First-principles data

| compound | symmetry | case | theory | remark | result | expt. |
|---|---|---|---|---|---|---|
| triclinic Ag3BrCl2Te6 | P1 | at 1.5 GPa | DFT (PBEsol) | - | a-axis lattice constant 6.203 Å; lattice parameter b 6.189 Å; c-axis lattice parameter 9.300 Å; theoretical density 6.461 g/cc; ⟨dNN⟩ 2.729 Å; distance from chlorine to the closest atom in its first coordination shell 2.807 Å | - |
| stishovite (O2Si) | P42/mnm | - | HSE06@PBE | - | calculated bandgap energy 7.69 eV | optical gap 8.75 eV (single crystal, 290 K, optical absorption threshold) |
| monoclinic AgAlCd2Se4 | Cm | -3% [100] uniaxial strain | DFT (PBEsol) | - | volume per atom 25.8 A^3/atom | - |
| tetragonal Au2MgSc3 | P4/mmm | - | hybrid DFT (HSE06) | - | calculated bandgap energy 0.00 eV | - |
| triclinic H3Te2 | P1 | - | PET-OMAD-S+D3(BJ) (machine-learned potential) | without LO-TO splitting | maximum zone-center phonon frequency (no LO-TO splitting) 1721 cm^-1 | - |
| monoclinic C2H12B2N2 | P21/c | at 4 GPa | PET-OMAD-S+D3(BJ) (machine-learned potential) | - | volume per atom 5.8 A^3/atom | C2H12B2N2 (P21/c) at ambient pressure: volume 7.55 Å³/atom (100 K, diffraction) |
| CO2 | P42/mnm | - | HSE06+D3 | doubtful: two programs disagree under rVV10 | volume per atom 15.1 A^3/atom | CO2 (Pa-3): volume 14.82 Å³/atom (150 K, diffraction) |
| trigonal Hf2S2Se8Sn3 | P3m1 | under biaxial strain of +4.5% in the (0001) plane, other dimensions fixed | rev-vdW-DF2 | - | avg. in-plane stress (+ = tension) 5.039 GPa | - |